First-principles data

calcium manganite (CaMnO₃) in R3̄ by r²SCAN+U -> formation enthalpy -2.50 eV per atom; vs experiment: CaMnO3 (Pnma): formation enthalpy -1238 kJ/mol (powder)
Cs₇Mn₂Br₁₁ in C2/m by r²SCAN+rVV10 -> formation enthalpy -1.78 eV per atom